crystal, symmetry, case, functional, remark, result, lab value
Ni5Mo, P-62m, -, HSE06, -, density of states within about 0.2 eV of the Fermi level 0.643 states/eV per atom, -
Au5Ag4Ge, P4/mmm, "(110) surface, 8.2 Å film", PBEsol, -, work function 4.74 eV, -
L12 GaFe3, -, "gold on the iron site (Au_Fe), 1 in 24", r2SCAN, -, lattice constant a 3.669 Å; mean distance from the doped site to its 12 nearest neighbours 2.656 Å; change in volume per atom 2.280 %, -
Zr3TiWSi3, P-6c2, "neutral Zr interstitial, 32-atom cell, from the pure elements", HSE06, doubtful: it includes the strain energy of another functional's geometry, formation energy 4.19 eV, -
CuIrBa2, R3m, -, optPBE-vdW, -, density of states within about 0.4 eV of the Fermi level 0.670 states/eV per atom, -
ordered Ba0.5Sr0.5LaAl2O6, I4/mmm, -, PBEsol, -, calculated band gap 0.00 eV, -
CoTi4Zr(1 1 0) surface, P4/mmm, 8.4 Å film, EAM (force field), -, surface energy 1.50 J/m², -
CuCo2Ru(1 0 0) surface, I-4m2, 7.0 Å film, r2SCAN, -, surface energy 2.33 J/m², -
ordered In0.25Ga0.75As0.5Sb0.5, Cmm2, "neutral arsenic-on-antimony antisite (As_Sb), 32-atom cell, from the pure elements", LDA, doubtful: it includes the strain energy of another functional's geometry, formation energy -0.24 eV, -
Co8N, Fm-3m, "carbon on the nitrogen site (C_N), 1 in 4", r2SCAN, -, lattice constant a 7.173 Å; mean distance from the doped site to its 6 nearest neighbours 1.877 Å; change in volume per atom 0.007 %, -
MgGa, P-6m2, "(11-20) surface, 9.5 Å film", r2SCAN, -, mean distance to the nearest neighbour 2.775 Å; distance between the film's outermost nuclei 7.715 Å; shortest distance between two atoms 2.739 Å, -
HgTe, P4_2/mnm, -, r2SCAN, -, volume 37.6 Å³ per atom, HgTe (F-43m): volume = 33.70 Å³/atom (diffraction)
rock-salt HfN, -, "copper on the hafnium site (Cu_Hf), 1 in 27", HSE06, doubtful, density of states within about 0.4 eV of the Fermi level 0.214 states/eV per atom, -
VWPt6, P-6m2, -, SG4, -, density of states within about 0.4 eV of the Fermi level 0.865 states/eV per atom, -
FeCu2SiSe4, Fmm2, "neutral silicon vacancy defect (Vac_Si), 32-atom cell", vdW-DF2, "doubtful: the moment doesn't fit the electron count, so bands are partly filled on this k-mesh", net spin moment of the cell 1.35 μB; largest spin moment on one atom 2.973 μB, -
Co3Ta(0001) surface, P6_3/mmc, 10.3 Å film, HSE03, -, magnetic moment 0.67 μB per atom, -
AgRbH2Br4(0 1 0) surface, I222, 12.1 Å film, TPSS, -, ionization energy 5.96 eV, -
Nb5Ru3, P4/mmm, "neutral Nb-on-Ru antisite (site 1 of 2), 32-atom cell", PBEsol, -, density of states within about 0.4 eV of the Fermi level 0.956 states/eV per atom, -
Ti3Si, Pm-3n, "neutral interstitial oxygen atom (O_i), 32-atom cell", PBEsol, -, density of states within about 0.4 eV of the Fermi level 1.262 states/eV per atom, -
Ti3AgS6, P-31c, "Br substituting for S, 1 in 24", LDA, -, density of states within about 0.4 eV of the Fermi level 0.522 states/eV per atom, -
RuLa5Se4(1 0 0) surface, I4/m, 9.5 Å film, PBEsol, -, surface energy 0.86 J/m², -
Ta4VHfSi4, P4/m, -, LDA, -, calculated band gap 0.00 eV, -
Rb2LiRhBr6, P-3m1, "(10-10) surface, 18.9 Å film", r2SCAN, -, electron affinity 3.78 eV, -
Au3AgRb2Cs2S2Se2, P1, -, PBEsol, doubtful: it relaxed to a cell whose proportions differ from the given one's by over 8%, electron effective mass 0.31 electron masses, -